Simulation summary

According to SevenNet-l3i5 (machine-learned potential), orthorhombic PbSrHf2O6 (Amm2) (remark: without LO-TO splitting) has a highest-frequency Γ mode without LO–TO splitting of 727 cm^-1.

According to bond-order (force field), cubic gallium(III) arsenide (uniaxially strained by +3% along [110]) (remark: without LO-TO splitting) has a highest-frequency Γ mode without LO–TO splitting of 301 cm^-1. As measured, unstrained GaAs (F-43m) has a highest zone-centre phonon of 269.1 cm⁻¹ (polycrystal, 295 K, micro-Raman).

According to LDA, trigonal SiGe (P-3m1) (uniaxially strained by -1.5% along [0001]) (remark: without LO-TO splitting) has a highest-frequency Γ mode without LO–TO splitting of 497 cm^-1. Measurements on Si0.5Ge0.5 (diamond-type random alloy, Fd-3m) find a highest zone-centre phonon of 490 cm⁻¹ (film, 300 K, Raman scattering).

At the LDA level, orthorhombic SnGeSeTe (Pmc2_1) (remark: without LO-TO splitting) shows a highest-frequency Γ mode without LO–TO splitting of 211 cm^-1.

At the SevenNet-l3i5+D3(BJ) (machine-learned potential) level, stannite-type silver zinc tin sulfide (shear strain of +1.8% between the [110] and [001] directions) (remark: without LO-TO splitting) shows a highest-frequency Γ mode without LO–TO splitting of 324 cm^-1.

According to PBEsol, In2GaAlSe6 (P-6m2) (remark: without LO-TO splitting) has a highest-frequency Γ mode without LO–TO splitting of 353 cm^-1.

According to MACE-MPA-0+D3(BJ) (machine-learned potential), CSiO4 (C2) (remark: without LO-TO splitting) has a highest-frequency Γ mode without LO–TO splitting of 1190 cm^-1.

According to PBE, trigonal Zn2SSe (P3m1) (remark: without LO-TO splitting) has a highest-frequency Γ mode without LO–TO splitting of 315 cm^-1.

According to PET-MAD-S 1.6 (machine-learned potential), a freestanding sheet of FeTaSe4 (uniaxially strained by +2.4% along a shortest lattice vector) (remark: without LO-TO splitting) has a highest-frequency Γ mode without LO–TO splitting of 310 cm^-1.

At the SevenNet-l3i5 (machine-learned potential) level, monoclinic Cs4KF5 (C2/m) (remark: without LO-TO splitting) shows a highest-frequency Γ mode without LO–TO splitting of 205 cm^-1.

According to SevenNet-0 (machine-learned potential), rhombohedral Mo6Al7 (R-3m) (remark: without LO-TO splitting) has a highest-frequency Γ mode without LO–TO splitting of 493 cm^-1.

At the PET-MAD-S 1.6 (machine-learned potential) level, rhombohedral CdSiN2 (R3m) (remark: without LO-TO splitting) shows a highest-frequency Γ mode without LO–TO splitting of 1072 cm^-1.

According to PBE, fluorite-type SrCl2 (Fm-3m) (+1.5% shear strain between [110] and [001]) (remark: without LO-TO splitting) has a highest-frequency Γ mode without LO–TO splitting of 173 cm^-1.

According to PET-OMat-S (machine-learned potential), δ-TiH2 (Fm-3m) (at 9 GPa) (remark: without LO-TO splitting) has a highest-frequency Γ mode without LO–TO splitting of 1358 cm^-1.

According to MEAM (force field), rhombohedral SiC (silicon carbide) (R-3m) (uniaxially strained by -1.6% along [11-20]) (remark: without LO-TO splitting) has a highest-frequency Γ mode without LO–TO splitting of 1548 cm^-1. As measured, unstrained SiC (3C (zinc blende), F-43m) has a highest zone-centre phonon of 797.5 cm⁻¹ (292 K, FTIR reflectance).

According to PET-OMAD-S+D3(BJ) (machine-learned potential), trigonal tellurium (P3_121) (+3.6% isotropic strain within the (0001) plane) (remark: doubtful: it relaxed to a cell whose proportions differ from the given one's by over 8%; without LO-TO splitting) has a highest-frequency Γ mode without LO–TO splitting of 109 cm^-1. When unstrained Te (P3221) is measured, the highest zone-centre phonon is 141 cm⁻¹ (Raman at room temperature).

At the PET-OMat-S (machine-learned potential) level, orthorhombic Ta3Nb3Sb2 (Pmm2) (remark: without LO-TO splitting) shows a highest-frequency Γ mode without LO–TO splitting of 224 cm^-1.

At the PBE+U level, rhombohedral Pb2CuO2Br (R-3m) (remark: without LO-TO splitting) shows a highest-frequency Γ mode without LO–TO splitting of 590 cm^-1.

According to r2SCAN, trigonal CdHgZnSe3 (P3m1) (remark: without LO-TO splitting) has a highest-frequency Γ mode without LO–TO splitting of 216 cm^-1.

According to PET-OMAD-S (machine-learned potential), orthorhombic GeSi2C2Sn (Imm2) (remark: without LO-TO splitting) has a highest-frequency Γ mode without LO–TO splitting of 743 cm^-1.

According to PBEsol, orthorhombic MgAg (Cmcm) (remark: without LO-TO splitting) has a highest-frequency Γ mode without LO–TO splitting of 239 cm^-1.

At the r2SCAN+rVV10 level, trigonal PtSeTe (P3m1) (at p = 0.5 GPa) (remark: without LO-TO splitting) shows a highest-frequency Γ mode without LO–TO splitting of 194 cm^-1.

At the r2SCAN level, cubic BaSi2 (barium disilicide) (P4_132) (using the SrSi2 cell parameters) (remark: without LO-TO splitting) shows a highest-frequency Γ mode without LO–TO splitting of 414 cm^-1. As measured, BaSi2 (orthorhombic, Pnma) has a highest zone-centre phonon of 486 cm⁻¹ (film, Raman microscopy).

At the PET-MAD-S 1.6 (machine-learned potential) level, kotulskite (palladium monotelluride) (remark: without LO-TO splitting) shows a highest-frequency Γ mode without LO–TO splitting of 157 cm^-1.